DFT results

Formula  Symmetry  Case  Theory  Remark  Result  experimental value
Ti16Si31P  C2, #5  -  r2SCAN  -  net magnetic moment 0.00 μB per atom  -
Nb3S4  P63/m, #176  -  r2SCAN  -  shear modulus 52 GPa; Young's modulus 133 GPa  -
La3InTe6  Pnnm, #58  -  HSE06  -  theoretical band gap 0.84 eV  -
Sc4V23HgGe24  C2, #5  -  r2SCAN  -  formation energy -0.42 eV per atom  -
khatyrkite (CuAl2)  -  interstitial oxygen atom  r2SCAN  -  binding energy of one added O atom 3.99 eV; volume that one added O atom takes up 5.9 Å³; change of the cell's net moment with one O atom added 0.00 μB  -
Sc3RuSi3  Pnma, #62  -  r2SCAN  -  volume 17.1 Å³ per atom  -
NaCu2S2  P-3m1, #164  (10-11) face  RPBE  -  adsorption energy of H by RPBE -0.19 eV; adsorption energy of Cl by RPBE 0.09 eV; adsorption energy of H less that of Cl by RPBE -0.28 eV  -
Rh3Ir  Pm-3m, #221  (111) face  the study of adsorption in HSE06+D4 (starting from r²SCAN's structures)  -  adsorption energy of H by HSE06+D4 -0.813 eV  -
Zr3Cd4  I4/mmm, #139  (001) face  r2SCAN  -  adsorption energy of F by r2SCAN -0.814 eV  -
PrNi5B2  Immm, #71  (103) face  r2SCAN  on (103), next to Ni  barrier to splitting adsorbed CH4 in r2SCAN 0.81 eV; barrier to splitting gaseous CH4 in r2SCAN 0.54 eV; transition-state energy for splitting CH4 in r2SCAN 0.54 eV  -
Sr2CdAs2  Cmc21, #36  -  r2SCAN  -  volume 29.0 Å³ per atom  volume 28.52 Å³/atom (150 K, diffraction)
TeSe  P1  -  HSE06  -  theoretical band gap 1.02 eV  Se0.5Te0.5 (alloy, P3121): optical gap 0.75 eV (approximate, nominal composition, optical absorption)